Computed values

TaAl10 in Fd-3m
functional: r²SCAN
EFG V_zz (Ta): -15.1 ×10²¹ V/m²
asymmetry parameter of the electric field gradient at Ta: 0.00
magnitude of the Ta quadrupole coupling constant: 1155 MHz
highest nuclear quadrupole resonance frequency of tantalum: 247 MHz

Ni5Sb(PO4)6 in R3, 121Sb Mössbauer spectrum
functional: r²SCAN
antimony isomer shift referenced to InSb: 9.42 mm/s
Sb quadrupole interaction eQV_zz: 0.19 mm/s
EFG V_zz (Sb): -0.44 ×10²¹ V/m²
asymmetry parameter of the electric field gradient at Sb: 0.00

BaLa2VO5 in Immm
functional: r²SCAN
AFM ordering temperature (T_N): 66 K
mean-field ordering temperature: 343 K
T_CW: -413 K

Zr3Ti2Si3 in P6_3/mcm
functional: r²SCAN
Bader partial charge averaged over Zr sites: 1.17 e
Bader partial charge averaged over Ti sites: 1.12 e
Bader partial charge averaged over Si sites: -1.92 e

BaAg2SnSe4 in Ama2
functional: r2SCAN+rVV10
atomic volume: 28.6 Å^3/atom
lab value: BaAg2SnSe4 (I222): volume 27.81 Å³/atom (298 K, diffraction)

HfPd2Au2 in C2/m
functional: r²SCAN
G-modulus: 58.1 GPa
Young's modulus: 157 GPa
Poisson's ratio: 0.35
ρ_calc: 15.6 g cm⁻³
K: 175 GPa
A^U: 0.75

NaAcTe2 in R-3m
functional: r2SCAN+rVV10
average Bader volume of Na: 10.6 Å³
average Bader volume of Ac: 27.4 Å³
average Bader volume of Te: 53.6 Å³

Sr3CaCuCo3O12 in Pm
functional: r2SCAN+U
magnetization M: 0.39 Bohr magnetons per atom

CaZnIrO5 in C2/c
functional: r²SCAN
spin-orbit-corrected cohesive energy E_coh: 4.63 eV atom⁻¹

Mn2PaSe6 in C2/m
functional: r2SCAN+rVV10
heat of formation: -0.95 eV atom⁻¹

VNi2Pt in I-4m2
functional: r²SCAN
CIE L*: 87
a*: -3
b* value: -2
CIELAB chroma C*: 3

La3Ru2Cu in P4/mmm
functional: r²SCAN
imaginary part of the interband dielectric function at 3 eV: 16
imaginary part of the interband dielectric function at 5 eV: 8.1

C13H17BrCl2N2OPtS in P-1
functional: r2SCAN+rVV10 shifted to the HSE06 gap
direct absorption onset at α = 1 μm⁻¹: 4.90 eV
calculated E_onset − E_g: 0.16 eV
direct absorption onset at α = 10 μm⁻¹: 5.29 eV
direct-transition absorption coefficient α(589 nm): 0.00 per μm
ideal PCE at 0.5 μm absorber thickness (direct transitions only): 0.0 %

LaGdIn6 in P4/mmm
functional: r²SCAN
magnetization M: 0.00 Bohr magnetons per atom

Pd6Ag5Sn in P2/m
functional: r²SCAN
absorption cross section per particle volume (C_abs/V) for a small sphere immersed in water, 400 to 700 nm: 23 μm²/μm³
absorption cross section per particle volume (C_abs/V) for a small sphere immersed in water, 700 to 1350 nm: 5.2 μm²/μm³

Ca4PdSn in C2/c
functional: r²SCAN
ρ × λ (worst axis): 50.2 ×10⁻¹⁶ Ω m²
charge-current spin polarization P_j: 22 %